Simulation summary

According to DFT-r2SCAN, monoclinic dysprosium scandium sulfide Dy$_{3}$Sc$_{2}$S$_{7}$ in C2/m, no. 12 has a shear modulus of 47 GPa and an elastic modulus of 119 GPa.
According to r²SCAN+rVV10, the (11$\bar{2}$3) face of rhombohedral intermetallic TiW$_{7}$ in R$\bar{3}$m, no. 166 has a surface energy σ of 4.16 J m-2.
According to r²SCAN+U, triclinic Sr$_{2}$Cu(SeO$_{3}$)$_{3}$ in P$\bar{1}$, no. 2 has a heat of formation of -1.73 eV atom⁻¹.
According to DFT-r2SCAN, TaFeB in P-62m has a mean atomic volume of 10.9 Å^3/atom.
According to Boltzmann equation in the hybrid HSE06, monoclinic BaSr$_{2}$Y$_{2}$Cu$_{2}$PtO$_{10}$ in Cm, no. 8 has a proportion of lattice thermal conductivity due to interband phonon tunnelling at 300 K (Boltzmann transport, HSE06) of 24.78 % and an average fractional linewidth Γ/ω at T = 300 K from the HSE06 phonon BTE of 4.03 %.
According to r²SCANh, ilmenite-type CdTiO$_{3}$ has a calculated minimum direct band gap of 4.52 eV, a calculated energy gap including spin-orbit interaction of 4.41 eV, a density ρ of 5.90 g/cm3 and an E$_{compound}$ − E$_{competing}$ phases of -27 meV atom⁻¹. Measurements on CdTiO3 (R-3) find a density of 5.8 g/cm³ (ilmenite). Measurements on CdTiO3 (R-3) find a band gap of 3.98 eV (film, 125.07 nm, UV-Vis transmission) and a band gap of 4.0 eV (film, 151.04 nm, UV-Vis transmission).
According to DFT-r2SCAN, orthorhombic intermetallic Mn$_{4}$RuAl$_{5}$ in Pmmm, no. 47 has a heat of formation of -0.39 eV atom⁻¹.
At the an optimally tuned hybrid (PBE-based, with a spin-orbit correction) level, monoclinic potassium antimonide KSb in P2$_{1}$/c, no. 14 shows a calculated E$_{g}$,dir − E$_{g}$,fund (OT hybrid functional) of 0.02 eV.
At the DFT-r2SCAN level, the (100) face of orthorhombic intermetallic SrAg$_{2}$In$_{5}$ in Immm, no. 71 shows a workfunction of 3.98 eV.
According to DFT-r2SCAN, orthorhombic hafnium zirconium gallium nitride Hf$_{2}$ZrGaN in Cmcm, no. 63 has a bulk modulus B$_{0}$ of 165 GPa.
At the DFT-r2SCAN level, tetragonal zirconium germanide Zr$_{5}$Ge$_{4}$ in P4$_{1}$2$_{1}$2, no. 92 shows a shear modulus of 78 GPa and an elastic modulus of 196 GPa.
According to DFT-r2SCAN, orthorhombic barium iridium oxide Ba$_{2}$IrO$_{5}$ in Pnma, no. 62 has a density ρ of 7.53 g/cm3, an E$_{compound}$ − E$_{competing}$ phases of -19 meV atom⁻¹ and a cohesive energy of the solid of 5.24 eV atom⁻¹.